V2TaSn [Cmcm, no. 63], -1.5% equibiaxial strain in (001)
functional: HSE06
calculated bandgap energy: 0.0 eV

MgCoGe [P4/nmm, no. 129], biaxially strained by +1.5% in the (001) plane, cell otherwise fixed
functional: HISS
calculated bandgap energy: 0.0 eV

MoGeSi [Fdd2, no. 43]
functional: PBEsol+DMFT
calculated bandgap energy: 0.0 eV

Sc3In2GaN6 [P3m1], +1.12% shear strain between [1-100] and [0001]
functional: evGW@r²SCAN
calculated bandgap energy: 2.3 eV

GaAlO3 [Cm, no. 8]
functional: ωB97X
calculated bandgap energy: 9.8 eV
measured: GaAlO3 (alloy, R-3c): band gap = 6.45 eV (film, XPS energy-loss onset)

LaWN3 [P21/m], on the lattice of YWN3
functional: DD-RSH-CAM
calculated bandgap energy: 2.4 eV
measured: unstrained LaWN3 (R3c): band gap = 1.2 eV (powder)

TaAlPt3 [Cmcm, no. 63], with the lattice vectors of TaAlRu3
functional: optB88-vdW
calculated bandgap energy: 0.0 eV

BiGa3Te6 [R3m, no. 160]
functional: HSE06
calculated bandgap energy: 0.0 eV

VMn3 [Pm-3m, no. 221]
functional: EV93
calculated bandgap energy: 0.0 eV

NbMo5W2 [P-4m2, no. 115]
functional: vdW-DF3-opt2
calculated bandgap energy: 0.0 eV

SnGe [Pmna, no. 53]
functional: PBEsol
calculated bandgap energy: 0.0 eV

GaAlN2 [R3m, no. 160], biaxially strained by +2% in the (0001) plane, cell otherwise fixed
functional: r2SCAN
calculated bandgap energy: 2.9 eV

CuIn3Sb2Te2 [P-4m2, no. 115], -2% axial strain in the [100] direction
functional: HISS
calculated bandgap energy: 0.9 eV

Ca2Os2SiGeC [Cm, no. 8]
functional: LDA
calculated bandgap energy: 0.0 eV

full-Heusler ZrRu2Sn, +0.5% equibiaxial strain in (001)
functional: MS2
calculated bandgap energy: 0.2 eV

RhNiCu2 [Pmm2, no. 25]
functional: HSE06
calculated bandgap energy: 0.0 eV

ZrTiVS6 [Cm, no. 8], with the lattice vectors of ZrTiSnS6
functional: r²SCAN+D3(BJ)
calculated bandgap energy: 0.3 eV

Ca3PCl3 [Cmmm, no. 65]
functional: r2SCAN
calculated bandgap energy: 2.2 eV

Ba2Ca2IBr7 [Cm, no. 8], with the lattice vectors of Sr2Ca2IBr7
functional: rev-vdW-DF2
calculated bandgap energy: 3.6 eV

Ga4SeSTe4 [P1, no. 1]
functional: HSE06
calculated bandgap energy: 2.1 eV

YSF [Pnma], -3% biaxial strain in the (001) plane, other dimensions held
functional: M08-SO
calculated bandgap energy: 6.2 eV

In2GaF5 [I4mm, no. 107], -1% axial strain in the [110] direction
functional: vdW-DF3-opt1
calculated bandgap energy: 2.5 eV

CuZnInSe3 [Cm, no. 8]
functional: HSE06
calculated bandgap energy: 1.0 eV

Sn7Ge [I-42m, no. 121]
functional: SCAN+rVV10
calculated bandgap energy: 0.0 eV